First-principles data

formula	symmetry	system	functional	remark	result	experimental value
cubic Sc2TiAlO6	Fm-3m	-	SevenNet-l3i5 (machine-learned potential)	-	softest optical mode frequency at q = 0 (negative if unstable) -340.5 cm^-1	-
orthorhombic In4PAs3	Pmm2	-1.2% (001) biaxial strain	vdW-DF-cx	-	strain-induced change in total energy 1.829 meV atom⁻¹; ⟨σ∥⟩ (tension positive) -0.892 GPa	-
tetragonal MnO2	P4_2nm	+2% (001) biaxial strain	DFT (PBE)	doubtful	directionally averaged hole effective mass (harmonic mean) 2.220 m_e; strain-induced change in total energy 7.856 meV atom⁻¹	-
Sn8C7Ge	P3m1	+1.6% biaxial strain in the (0001) plane, other dimensions held	r2SCAN meta-GGA	-	calculated E_gap 0.00 eV	-
β-pyrochlore CsW2O6	-	+2% (001) biaxial strain	PW91	-	density of states within about 0.4 eV of the Fermi energy 0.504 states/eV per atom	-
monoclinic ZrNbNi2	Pm	uniaxial strain ε = -2.4% along [010]	r2SCAN meta-GGA	-	unit-cell parameter a 3.236 Å; b-axis lattice constant 3.877 Å; unit-cell parameter c 5.174 Å; calculated density 8.121 g/cm³; mean nearest-neighbor separation 2.544 Å; minimum first-shell distance around Nb 2.584 Å	-
tetragonal Fe	I4/mmm	-1.2% (110) biaxial strain	r2SCAN meta-GGA	-	magnetic moment per atom 0.00 μ_B/atom	Fe (bct, I4/mmm): saturation moment per atom = 2.2 μB (40 K, 0.8 nm film on MgO(001), Au capped, polarised neutron reflection)
orthorhombic CdZn3	Pmm2	uniaxial strain ε = +1.6% along [010]	MACE-MPA-0 (machine-learned potential)	-	strain-induced change in total energy 0.385 meV atom⁻¹; uniaxial normal stress (compression negative) 0.423 GPa	-
MgZnO2	R-3m	+0.8% biaxial strain in the (0001) plane	HSE06@PBE	-	calculated E_gap 4.39 eV	MgZnO2 (alloy, P63mc): band gap = 4.5 eV (film)
trigonal In3AlN4	P3m1	-	DFT (PBEsol)	-	bulk modulus B 147 GPa	-
cubic TiSiO4	F-43m	using the SnSiO4 cell parameters	r2SCAN meta-GGA	-	bulk modulus B 86 GPa	-
elpasolite Cs2LiYCl6	Fm-3m	-	r2SCAN meta-GGA	-	softest optical mode frequency at q = 0 (negative if unstable) 49.88 cm^-1; relative permittivity εr (electronic contribution, averaged over directions) 2.808	-
rhombohedral Y2ScGaN4	R-3m	uniaxial strain ε = -1.5% along [1-100]	r2SCAN meta-GGA	-	average lateral strain 0.562 %	-
rhombohedral Pd3Bi2O2	R-3m	-	SevenNet-l3i5 (machine-learned potential)	-	softest optical mode frequency at q = 0 (negative if unstable) -54.68 cm^-1	-
trigonal HgZnTe2	P3m1	-	WC	doubtful: so small a gap may close between the k-points	calculated E_gap 0.04 eV	-
alpha-quartz SiO2	-	-1% (0001) biaxial strain	HSE06@PBE	-	calculated E_gap 7.58 eV	unstrained SiO2 (quartz, P3121): band gap = 9.0 eV (approximate)
monoclinic In2GaAlP4	Cm	-2% (001) biaxial strain	DFT (PBEsol)	-	mean atomic volume 22.2 Å^3/atom	-
monoclinic RuCo2NiSi8	C2/m	-	SevenNet-0 (machine-learned potential)	-	bulk modulus B 150 GPa	-
monoclinic PtPd2NiSi4	Pm	+2% (001) biaxial strain	DFT-LDA	-	density of states within about 0.2 eV of the Fermi energy 0.244 states/eV per atom; strain-induced change in total energy 8.067 meV atom⁻¹; ⟨σ∥⟩ (tension positive) 5.031 GPa	-
δ′-Ti2N	I4_1/amd	-2.4% (001) biaxial strain	PET-MAD-S 1.6 (machine-learned potential)	-	strain-induced change in total energy 19.62 meV atom⁻¹; ⟨σ∥⟩ (tension positive) -10.96 GPa	-
hexagonal BaInBO3F2	P-62c	-	r2SCAN meta-GGA	-	C33 92.72 GPa; C44 34.29 GPa	-
monoclinic FeCoNi	P2/m	uniaxial strain ε = -1.6% along [001]	MACE-MPA-0 (machine-learned potential)	-	strain-induced change in total energy 2.656 meV atom⁻¹; uniaxial normal stress (compression negative) -4.707 GPa	-
orthorhombic Pt3NiAl2	Pmma	-	DFT (PBE)	-	E_form -0.77 eV per atom	-
Ga5SbAs4	R3m	-	GFN1-xTB (tight binding)	-	softest optical mode frequency at q = 0 (negative if unstable) 25.88 cm^-1	-